Calculated properties

DFT-PBE run on Ti2Ag (I4/mmm) finished: enthalpy of formation = -0.07 eV/atom; vs experiment: formation enthalpy = -6.901 kJ/mol (powder, direct synthesis calorimetry)